First-principles data

With GGA-PBEsol, we obtain for ordered MgS0.6Se0.4 in R3m a calculated E_g^dir of 2.677 eV.
With HSE06@PBE, we obtain for magnesium dichloride (MgCl2) in P42/mnm (+1% biaxial strain in the (001) plane) a calculated E_g^dir of 5.918 eV. In experiments on unstrained MgCl2 (R-3m), the band gap is 9.2 eV.
With HSE06@PBE, we obtain for zinc germanium nitride (ZnGeN2) in Pna21 (on the lattice of ZnSiN2) a calculated E_g^dir of 3.758 eV. When unstrained ZnGeN2 (Pna21) is measured, the band gap is 3.4 eV (direct).
Calculations on ordered PbS0.5Se0.5 in R-3m (at 2 GPa) with HSE yield a calculated E_g^dir of 0.583 eV. Experimentally, PbS0.5Se0.5 (alloy, Fm-3m) at ambient pressure has a band gap of 0.33 eV (300 K).
Calculations on cubic SZO with PBEsol+U yield a calculated E_g^dir of 3.571 eV.
Calculations on WMoS2Se2 in P3m1 (+1% uniaxial strain along [11-20]) with GFN1-xTB (tight binding) (remark: doubtful: the gap is so narrow that the bands may be crossed or inverted) yield a calculated E_g^dir of 0.280 eV. Experiment gives WMoS2Se2 (alloy, P63/mmc) an optical gap of 1.74 eV (nanostructure, UV-Vis absorbance).
With GGA-PBE, we obtain for H4AsF in P63mc a calculated E_g^dir of 4.916 eV.
With GLLB-SC, we obtain for an isolated sheet of WMoSe3Te (+1.5% uniaxial strain along a shortest lattice vector) a calculated E_g^dir of 1.895 eV.
Calculations on Zn4S3O in Cm (+2.4% biaxial strain in the (010) plane) with GGA-PBE yield a calculated E_g^dir of 0.531 eV.
With GGA-PBEsol, we obtain for anti-Ruddlesden-Popper Ba4Sb2O a calculated E_g^dir of 0.584 eV.
With mBJ, we obtain for ordered Sn0.5Ge0.5S2 in I-4 (+2.4% uniaxial strain along [100], other dimensions held) a calculated E_g^dir of 3.005 eV.
Calculations on SrCaZrTiO6 in I-4 with HSE yield a calculated E_g^dir of 4.561 eV.
With LAK, we obtain for ordered In0.75Ga0.25N in P3m1 (+2.4% biaxial strain in the (10-10) plane) a calculated E_g^dir of 0.199 eV.
Calculations on GeHf2N4 in Pm with HSE06@PBE yield a calculated E_g^dir of 2.470 eV.
Calculations on InAl3O6 in Cm (-1% biaxial strain in the (001) plane) with mBJ yield a calculated E_g^dir of 5.133 eV.
With PBE0, we obtain for ordered InSe0.5S0.5 in P3m1 (at 4.5 GPa) a calculated E_g^dir of 2.152 eV.
With GGA-PBEsol, we obtain for Sr2TiSnO6 in P4/mmm a calculated E_g^dir of 3.065 eV.
Calculations on a sheet of Sb2Se2Te with HSE06@PBE yield a calculated E_g^dir of 1.448 eV.
Calculations on silver bismuth disulfide (AgBiS2) in P3m1 with GGA-PBE yield a calculated E_g^dir of 1.606 eV.
With GW (G0W0@PBE), we obtain for 1T-SnSSe (+0.5% biaxial strain in the (0001) plane) a calculated E_g^dir of 1.670 eV.
With GW (G0W0@LDA), we obtain for zinc blende ZnS in F-43m a calculated E_g^dir of 3.386 eV. In the lab, it shows a band gap of 3.8 eV (sphalerite, p-type).
Calculations on Mo2SSe2Te in P3m1 with HSE06@PBE yield a calculated E_g^dir of 1.945 eV.
Calculations on In2PCl in P-6m2 with HSE yield a calculated E_g^dir of 1.208 eV.
Calculations on epsilon-iron monosilicide (-1% biaxial strain in the (111) plane) with TPSS yield a calculated E_g^dir of 0.208 eV. As measured, unstrained FeSi (P213) has a smallest direct gap of 0.08 eV (single crystal, 4.2 K, infrared reflectivity and THz spectroscopy).